Lattice constant a, by material and method

C14 ZrCr2 (P63/mmc): expt.: 5.102 Å (MgZn2 type (C14), listed as low-temperature form); 5.107 Å (C14, unbaked, X-ray diffraction); 5.089 Å (hexagonal) | calculated: r²SCAN 5.074 Å
TiF2 (Fm-3m): expt.: 5.156 Å (fluorite); 5.155 Å (fluorite, 298 K, X-ray powder diffraction) | calculated: r²SCAN 5.143 Å; GGA-PBEsol 5.097 Å
ErCr6Ge6 (P6/mmm): expt.: 5.149 Å (neutron diffraction); 5.151 Å (polycrystal, 295 K, powder X-ray diffraction) | calculated: GGA-PBE 5.097 Å
Rb2NiF6 (Fm-3m): expt.: 8.462 Å (diffraction) | calculated: r²SCAN 8.388 Å; GGA-PBE 8.624 Å; GGA-PBEsol 8.396 Å
La5Sn3Cl (P63/mcm): expt.: 9.603 Å (diffraction) | calculated: r²SCAN 9.665 Å
HoSF (P4/nmm): expt.: 3.76 Å (α (PbFCl type), X-ray powder diffraction); 3.765 Å (single crystal, 293 K, single-crystal X-ray diffraction) | calculated: GGA-PBEsol 3.737 Å
Pt5InP (P4/mmm): expt.: 3.947 Å (tetragonal 1-5-1 layered structure, 300 K, synchrotron powder XRD); 3.95 Å (powder, Rietveld refinement); 3.93 Å (tetragonal) | calculated: GGA-PBEsol 3.947 Å; GGA-PBE 3.995 Å; r²SCAN 3.963 Å
LaRu4P12 (Im-3): expt.: 8.06 Å (powder); 8.056 Å (filled skutterudite) | calculated: r²SCAN 8.084 Å; GGA-PBE 8.109 Å; PBE0 8.031 Å
CdI2-type MgBr2: expt.: 3.81 Å (powder X-ray diffraction); 3.818 Å (hexagonal); 3.841 Å (CdI2 type) | calculated: PBE+D3(BJ) 3.814 Å
CsBrF6 (R-3): expt.: 7.799 Å (diffraction) | calculated: GGA-PBEsol 7.928 Å; HSE 8.063 Å
InPS4 (I-4): expt.: 5.6 Å (tetragonal); 5.623 Å (diffraction); 5.59 Å (tetragonal) | calculated: PBE0 5.77 Å; GGA-PBE 5.849 Å; r²SCAN 5.753 Å
NbSeI (F-43m): expt.: 10.76 Å (diffraction); 10.782 Å (diffraction); 10.779 Å (single crystal, 300 K, synchrotron single-crystal XRD) | calculated: r²SCAN 10.89 Å